When triclinic Li4Ge2S3O3 (space group P1) is calculated with SevenNet-l3i5+D3(BJ) (machine-learned potential) (remark: doubtful: it includes the strain energy of another functional's geometry), the ΔHf is -1.38 eV per atom.

When H replacing O (HO) (site 3 of 4) in orthorhombic SrB4O7 (space group Pmn2_1) (1 out of 28) is calculated with DFT-r2SCAN (remark: doubtful: the cell isn't fully relaxed), the theoretical largest energy gap near the Fermi level is 3.954 eV and the theoretical highest occupied to lowest unoccupied eigenvalue gap is 2.155 eV. When undoped SrB4O7 (orthorhombic Pmn21) is measured, the optical gap is 10.33 eV (optical absorption edge).

When tetragonal PrAlGe (space group I4_1md) is calculated with DFT-PBEsol, the spin polarization near the Fermi level is 87.16 % and the maximum site-projected spin moment is 2.084 μ_B. As measured, it has an ordered moment of 2.29 μB (for Pr, at 1.6 K, by neutron diffraction, on a powder).

We ran DFT-HSE06 on the (11-20) surface of NaF3 (space group R-3m) (7.4 Å film) and found that its surface formation energy is 0.23 J m⁻².